{"compound": "LaFePtGa₂", "space_group": "I4̄m2", "method": "MACE-MPA-0 (machine-learned potential)", "ΔE_f [eV per atom]": -0.6}
{"compound": "Ni₅Cu₃In₄", "space_group": "P3m1", "system": "-2% uniaxial strain along [0001]", "method": "DFT (LDA)", "calculated bandgap [eV]": 0.0}
{"compound": "YAg₂P₂", "space_group": "I4/mmm", "system": "on the lattice of YNi2P2", "method": "vdW-DF", "near-Fermi-level density of states (DOS, window half-width ≈ 0.2 eV) [states/eV per atom]": 0.358}
{"compound": "Ag2AuSn", "space_group": "P3m1", "method": "PET-OMat-S (machine-learned potential)", "cell volume per atom [Å^3/atom]": 20}
{"compound": "Ba₂Zr₂Ni₃O₈", "space_group": "I4/mmm", "method": "DFT-PBEsol", "density [g/cm³]": 6.209, "⟨d_NN⟩ [angstrom]": 2.093, "a [angstrom]": 3.822, "cell parameter along the c axis [angstrom]": 27.88, "average distance from the Ba site to its 4 nearest neighbors [angstrom]": 2.444}
{"compound": "KBe₂BO₃Cl₂", "space_group": "R32", "method": "DFT-PBE", "calculated E_g^dir [eV]": 5.716}
{"compound": "NiFe", "space_group": "P4mm", "system": "-1.5% biaxial strain in the (001) plane", "method": "DFT (r2SCAN)", "magnetic moment per atom [μB/atom]": 1.7, "lab value": "unstrained Fe0.5Ni0.5 (alloy, Fm-3m): saturation moment per atom 1.56 μB (single crystal, 300 K, disordered, volume magnetization)"}
{"compound": "tetragonal lead titanium oxide", "space_group": "P4mm", "system": "+1% biaxial strain in the (001) plane", "method": "PET-OMat-S (machine-learned potential)", "remark": "doubtful: it relaxed to a cell whose proportions differ from the given one's by over 8%", "cell volume per atom [Å^3/atom]": 14, "lab value": "unstrained PbTiO3 (P4mm): volume 12.63 Å³/atom (diffraction)"}
{"compound": "ordered MoS₀.₂₅Te₁.₇₅", "space_group": "Pm", "system": "+3.6% shear strain between [100] and [001]", "method": "PBE0@PBE", "calculated bandgap [eV]": 1.6}
{"compound": "ErReNi₄", "space_group": "F4̄3m", "method": "PET-OMat-S (machine-learned potential)", "ΔE_f [eV per atom]": 0.0}
{"compound": "GaAlNP", "space_group": "P3m1", "method": "PET-MAD-S 1.6 (machine-learned potential)", "elastic constant C44 [GPa]": 62.13}
{"compound": "MnFePt₆", "space_group": "P4/mmm", "method": "WC", "near-Fermi-level density of states (DOS, window half-width ≈ 0.2 eV) [states/eV per atom]": 0.841, "spin polarization P close to the Fermi level [%]": 0.53, "largest single-site spin moment (m_max) [μ_B]": 3.643}
{"compound": "rhombohedral elemental bismuth", "system": "-1% biaxial strain in the (0001) plane", "method": "DFT (r2SCAN)", "remark": "without LO-TO splitting", "highest-frequency Γ mode without LO–TO splitting [cm^-1]": 117, "lab value": "unstrained Bi (rhombohedral, R-3m): highest zone-centre phonon 90 cm⁻¹ (single crystal, 300 K, Raman scattering)"}
{"compound": "TiRu", "space_group": "P4/nmm", "system": "on the lattice of TiCu", "method": "DFT (r2SCAN)", "near-Fermi-level density of states (DOS, window half-width ≈ 0.2 eV) [states/eV per atom]": 0.748, "mean Fermi velocity ⟨v_F⟩ [10⁵ m/s]": 3.618}
{"compound": "Hf₂PtZn", "space_group": "P4mm", "system": "on the lattice of Ti2PtZn", "method": "DFT-PBE", "⟨d_NN⟩ [angstrom]": 2.679, "average distance from the Hf site to its 14 nearest neighbors [angstrom]": 2.959}
{"compound": "Sb", "space_group": "Im-3m", "method": "DFT-PBE", "remark": "doubtful: it includes the strain energy of another functional's geometry", "ΔE (vs. R3̄m phase) [meV per atom]": 236.2}
{"compound": "Ta₄N", "space_group": "Pm3̄m", "method": "SevenNet-0 (machine-learned potential)", "bulk modulus [GPa]": 196}
{"compound": "WSSe", "system": "atomically thin sheet", "method": "HSE03", "EA [eV]": 3.6}
{"compound": "CdHg₂", "space_group": "P6/mmm", "method": "DFT-PBE", "density [g/cm³]": 10.84, "⟨d_NN⟩ [angstrom]": 3.117, "a [angstrom]": 5.399, "cell parameter along the c axis [angstrom]": 3.118, "average distance from the Cd site to its 14 nearest neighbors [angstrom]": 3.433}
{"compound": "KLaAu₄O₈", "space_group": "I4̄", "method": "DFT-PBEsol", "a [angstrom]": 6.210, "cell parameter along the c axis [angstrom]": 10.17, "density [g/cm³]": 9.262, "⟨d_NN⟩ [angstrom]": 2.089, "d_min(O–first shell) [angstrom]": 2.001, "largest O–ligand distance in the first coordination shell [angstrom]": 2.011}
{"compound": "EuSiCO", "space_group": "P3m1", "method": "PBE+U", "near-Fermi-level density of states (DOS, window half-width ≈ 0.2 eV) [states/eV per atom]": 0.715, "mean Fermi velocity ⟨v_F⟩ [10⁵ m/s]": 2.072, "spin polarization P close to the Fermi level [%]": 62.36, "largest single-site spin moment (m_max) [μ_B]": 6.493}
{"compound": "monoclinic HfO2", "space_group": "P21/c", "system": "+2% biaxial strain in the (001) plane, other dimensions held", "method": "DFT-PBE", "calculated bandgap [eV]": 4.0, "lab value": "unstrained HfO2 (monoclinic, P21/c): band gap 5.7 eV"}
{"compound": "Zn₂Fe₂Ta₂O₉", "space_group": "C2", "method": "PBE+U", "magnetic moment per atom [μB/atom]": 0.5}
{"compound": "CaHfCo₅Ni₅", "space_group": "Cmm2", "method": "SCAN", "remark": "doubtful: it includes the strain energy of another functional's geometry", "ΔE_f [eV per atom]": 0.0}